AuIr₂Mg₆ (space group P-3m1, #164) by r2SCAN meta-GGA => calculated band gap 0.00 eV
CZSiS (space group Pc, #7), +2.4% biaxial (100) strain at constant perpendicular cell length by GGA-PBEsol => calculated smallest direct gap 1.417 eV; vs expt.: unstrained Cu2ZnSiS4 (wurtz-stannite, Pmn21): smallest direct gap 3.32 eV (300 K)
osmium tetraphosphide (space group C222₁, #20) by GGA-PBEsol => electron effective mass 0.33 electron masses
WNb₄C₂N₃ (space group P-6m2, #187) by MACE-MPA-0 (machine-learned potential) => shear modulus (Hill average) 156.4 GPa, Young's modulus (Hill average) 414.2 GPa, elastic constant C11 642.5 GPa, elastic constant C12 278.8 GPa, elastic constant C13 247.1 GPa, elastic constant C33 695.6 GPa
Be₂LiKSb₂ (space group P-3m1, #164) by GGA-PBEsol => bulk modulus 39 GPa
Ga5P2As3 (space group R3m) by HSE06 hybrid DFT => calculated smallest direct gap 1.802 eV; vs expt.: GaAs0.6P0.4 (alloy, F-43m): band gap 1.91 eV (300 K)
Ag2GeSeTe2 (space group Cmc21) by PET-OMat-S (machine-learned potential) => volume 30.3 Å³ per atom
SrAgAsO4 (space group Cmcm) by r2SCAN meta-GGA => static dielectric constant 10.0
SnCuPd₂ (space group I4/mmm, #139), biaxial ε_∥ = -3%, (010) plane by TM => calculated band gap 0.00 eV
Al₂Y₆C (space group Fm-3m, #225) by PET-OMAD-S (machine-learned potential) => bulk modulus 57 GPa
Pd₂LaBaP₂ (space group P-3m1, #164) by PET-OMat-S (machine-learned potential) => shear modulus (Hill average) 28.43 GPa, Young's modulus (Hill average) 76.00 GPa, elastic constant C11 131.1 GPa, elastic constant C12 79.27 GPa, elastic constant C13 47.27 GPa, elastic constant C33 103.1 GPa
Pt₂TiS₂Se₄ (space group P3m1, #156), -1.5% biaxial (0001) strain at constant perpendicular cell length by r2SCAN+D3(BJ) => density of states within about 0.2 eV of the Fermi level 0.189 states/eV per atom, energy relative to the unstrained cell 6.098 meV/atom, mean in-plane stress, positive in tension -3.231 GPa
PdLa₂Si₃ (space group Pmm2, #25), biaxial ε_∥ = +3%, (001) plane by r2SCAN meta-GGA => volume 23.0 Å³ per atom
InFrTe₂ (space group P6₃/mmc, #194) by DFT-LDA => volume 35.9 Å³ per atom
HfSc3Ti4P4 (space group I4mm) by GAM => volume 15.8 Å³ per atom
MoWTi₂S₂Se₆ (space group Pmm2, #25) by rVV10 => volume 21.3 Å³ per atom